{"compound": "Zr2CN4", "space_group": "P-3m1", "method": "r2SCAN", "lowest ω_opt(Γ) (< 0 if imaginary) [cm-1]": 150.2, "average lattice thermal conductivity at room temperature [W m⁻¹ K⁻¹]": 5.548, "lattice thermal conductivity κ⊥ (normal to c) at room temperature [W m⁻¹ K⁻¹]": 6.074, "c-axis κ_lat at room temperature [W m⁻¹ K⁻¹]": 4.496, "direction-averaged lattice contribution to the thermal conductivity at room temperature with every element isotopically pure [W m⁻¹ K⁻¹]": 5.599}
{"compound": "rocksalt InP", "space_group": "Fm-3m", "method": "HSE12s", "atomic volume [Å3/atom]": 20.5, "expt.": "InP (F-43m): volume 25.41 Å³/atom (diffraction)"}
{"compound": "NiNdSi3", "space_group": "I4mm", "method": "PBEsol", "magnetic moment [μB/atom]": 0.65}
{"compound": "GaAl3O4", "space_group": "P1", "system": "-1.2% strain applied along the [001] axis", "method": "HSE12", "calculated Eg^dir [eV]": 4.060}
{"compound": "IrTi3Zr2", "space_group": "R-3m", "method": "PBEsol", "DOS within ~0.2 eV of EF [states/eV per atom]": 1.080, "Voigt–Reuss–Hill shear modulus [GPa]": 57.53, "VRH Young's modulus [GPa]": 152.7, "elastic stiffness c11 [GPa]": 218.2, "elastic stiffness c12 [GPa]": 90.38, "elastic stiffness c13 [GPa]": 114.7}
{"compound": "InPt2Mg", "space_group": "P4/mmm", "system": "lattice fixed to that of MgNi2In", "method": "HSE06", "DOS within ~0.2 eV of EF [states/eV per atom]": 0.278, "Fermi velocity averaged over the Fermi surface [10⁵ m/s]": 10.04}
{"compound": "TiBaP2O8", "space_group": "P-3m1", "method": "LDA+U", "effective mass of electrons [m_e]": 1.12}
{"compound": "Cs2NaAlBrF5", "space_group": "I4mm", "method": "PBEsol", "maximum zone-centre phonon frequency ω_max of the modelled cell [cm-1]": 575.6}
{"compound": "Mg3HgTe2Se2", "space_group": "Amm2", "method": "r2SCAN", "effective mass of electrons [m_e]": 0.14}
{"compound": "SnGe4Se4Te", "space_group": "R3m", "system": "under biaxial strain of -0.75% in the (0001) plane", "method": "LDA", "remark": "doubtful: the gap is so narrow that the bands may be crossed or inverted", "calculated band gap [eV]": 0.03}
{"compound": "Sc2S", "space_group": "P6_3mc", "method": "HSE06", "DOS within ~0.2 eV of EF [states/eV per atom]": 0.713}
{"compound": "K2TiTeO6", "space_group": "Fm-3m", "method": "PBEsol", "remark": "doubtful", "harmonic mean of the directional hole effective masses [m_e]": 1.246}
{"compound": "IrTi3", "space_group": "Immm", "method": "MACE-MPA-0 (machine-learned potential)", "Voigt–Reuss–Hill shear modulus [GPa]": 64.79, "VRH Young's modulus [GPa]": 171.7, "Poisson's ratio (Hill)": 0.325, "aggregate compressional wave velocity VP [km/s]": 5.304, "S-wave velocity of the polycrystalline material [km/s]": 2.700, "Debye temperature (elastic) [K]": 359.9, "expt.": "IrTi3 (Pm-3n): Debye temperature 238 K (calorimetric, specific heat)"}
{"compound": "Al2Sr2O5", "space_group": "C2/m", "method": "RPA@r2SCAN", "E_form [eV per atom]": -3.21}
{"compound": "Pd5ZnAs", "space_group": "P4/mmm", "method": "HSE06", "elastic stiffness c33 [GPa]": 208.3, "elastic stiffness c44 [GPa]": 68.04, "Poisson's ratio (Hill)": 0.338, "aggregate compressional wave velocity VP [km/s]": 4.762, "S-wave velocity of the polycrystalline material [km/s]": 2.354, "Debye temperature (elastic) [K]": 316.4}
{"compound": "trigonal AgC2N3", "space_group": "P3_121", "system": "+1% strain applied along the [1-100] axis", "method": "PBEsol", "mean high-frequency relative permittivity": 3.997, "static refractive index n(0) averaged over directions": 1.999}